K2Hg3Ge2S8 (C2): calculated and measured properties

Band gap: expt.: 2.7 eV | calculated: PBE0@PBE 3.10 eV; r²SCAN+D3(BJ) 1.74 eV; DD-r²SCANH with spin-orbit coupling 2.88 eV; rev-vdW-DF2 1.42 eV; PBE+D3(BJ) 1.58 eV; HSE06 2.33 eV; LAK 2.00 eV; LDA 1.33 eV; PBE 1.54 eV; HSE06@PBE 2.37 eV; AM05 1.56 eV; r²SCAN+rVV10 1.72 eV; PW91 1.51 eV; PBEsol 1.44 eV
Volume: expt.: 25.76 Å³/atom (293 K, diffraction) | calculated: PBEsol 25.76 Å³/atom; r²SCAN+D3(BJ) 25.7 Å³/atom; PBE+D3(BJ) 25.81 Å³/atom; r²SCAN+rVV10 25.59 Å³/atom; CHGNet 0.3.0 (machine-learned potential) 27.99 Å³/atom; PBE 28.02 Å³/atom; PET-OMat-S (machine-learned potential) 27.98 Å³/atom; PET-MAD-S 1.6 (machine-learned potential) 26.5 Å³/atom